Computed values

When SnSe (orthorhombic (GeS-type, Pnma)) is measured, the ionisation energy is 4.92 eV ((100) face, XPS secondary cut-off).
Q: What does SCAN give for rocksalt SnSe (1 1 0) (space group Fm-3m, cubic) (8.4 Å film)?
A: The ionization potential is 4.68 eV.

Q: What does LDA give for V_Al[0] (site 1 of 2) in GaAl4P5 (space group Imm2, orthorhombic) (30-atom cell, from the pure elements) (remark: doubtful: it includes the strain energy of another functional's geometry)?
A: The E_form is 5.30 eV.

Q: What does PBE+D3 give for a sheet of Bi2SSeTe (space group R3m) (2 layers) (remark: doubtful)?
A: The electron affinity is 5.28 eV.

Q: What does LDA give for TiNbGa2 (space group Pmmm, orthorhombic)?
A: The density of states N(E) averaged over approximately EF ± 0.2 eV is 0.505 states/eV per atom and the average electron speed at the Fermi level is 4.687 10⁵ m/s.

Task: estimate the HSEsol result for HfSi2C3 (1 1 0) (space group Cmc21, orthorhombic) (5.0 Å film).
Answer: theoretical minimum direct band gap 1.923 eV

Task: estimate the MACE-MPA-0 (machine-learned potential) result for Ga2Al2NAs2P (space group Cm).
Answer: E_f -0.44 eV/atom

Task: estimate the r2SCAN result for Co_Ni (site 2 of 2) in Fe3Ni2 (space group P4/mmm, tetragonal) (25% Co).
Answer: density of states N(E) averaged over approximately EF ± 0.4 eV 0.710 states/eV per atom, spin polarization near the Fermi level -60.64 %, total spin moment per cell 20.36 Bohr magnetons and maximum atom-resolved spin moment 2.910 Bohr magnetons

Task: estimate the PET-MAD-S 1.6 (machine-learned potential) result for ScTaRu2 (1 1 0) (space group Fm-3m, cubic) (6.7 Å film).
Answer: surface energy per unit area 2.61 J m-2

Q: What does PBEsol give for 2H-AlN (11-20) (6.3 Å film) (remark: doubtful: it includes the strain energy of another functional's geometry)?
A: The surface energy per unit area is 2.37 J m-2.

Q: What does RPBE give for Sn2GeSiO8 (0 1 0) (space group Cmm2, orthorhombic) (9.6 Å film)?
A: The electron affinity is 6.58 eV.

Q: What does r2SCAN give for As_C (site 2 of 3) in Ge5C3 (space group Cm, monoclinic) (16.7% As)?
A: The density of states N(E) averaged over approximately EF ± 0.4 eV is 0.175 states/eV per atom.

Task: estimate the PBEsol result for Sn3SeTe2 (space group P-3m1, trigonal).
Answer: lattice constant a 4.373 angstrom and lattice parameter c 10.66 angstrom